DFT results

HSE06 run on NaMgAs (P4/nmm, #129) finished: computed band gap = 1.83 eV
Our DFT code (r2SCAN) run on GaAs-based alloy (GaP fraction: 40%, dopant: Be, doping level: 10^16.87/cm³, growth temp.: 720 °C, anion share: 0.5) (remark: an upper limit) finished: log10 of the compensating charge per cm³ = 12
HSE06+D3 run on ScOI (R-3m) finished: computed least direct gap = 2.79 eV, density = 5.37 g/cm³, energy above competing phases = 76 meV/atom
r2SCAN run on Rh2SnSbP2 (P21, #4) finished: formation energy = -0.55 eV per atom
r2SCAN run on Rh2TiAl(2 1 1) slab (Fm-3m, #225) finished: work function = 4.00 eV
r2SCAN run on Li2ZrF6 (P-31m) finished: volume = 11.0 Å³ per atom; vs observed: volume = 11.09 Å³/atom (diffraction)
r2SCAN run on Ba2LuIn3O8 (Pmc21, #26) finished: magnetic moment = 0.00 μB per atom
r2SCAN run on ZnF2 (I-42d, #122) finished: magnetic moment = 0.00 μB per atom
VASP (PBEsol) run on MoS2 (dopant: Ta, doping density: 10^20.7/cm³, growth: 1100 °C at anion share 0.8) finished: log10 of the holes per cm³ = 20.70, supersaturation = -0.276 eV
VASP (PBEsol) run on WS2, doped with 10^20.7 cm⁻³ Nb, grown at 650 °C with anion share 0.3 finished: log10 of the holes per cm³ = 20.70, acceptor level = 0.110 eV, supersaturation = 0.262 eV
Our DFT code (PBEsol) run on Si: the Si(001) surface with 1 C, 1 Si, 1 Sn and 2 H added, structure bc6720 finished: energy from the start = -2.11 eV
PBE run on ThSi2(11-20) slab (P6/mmm, #191) finished: surface energy = 0.94 J/m²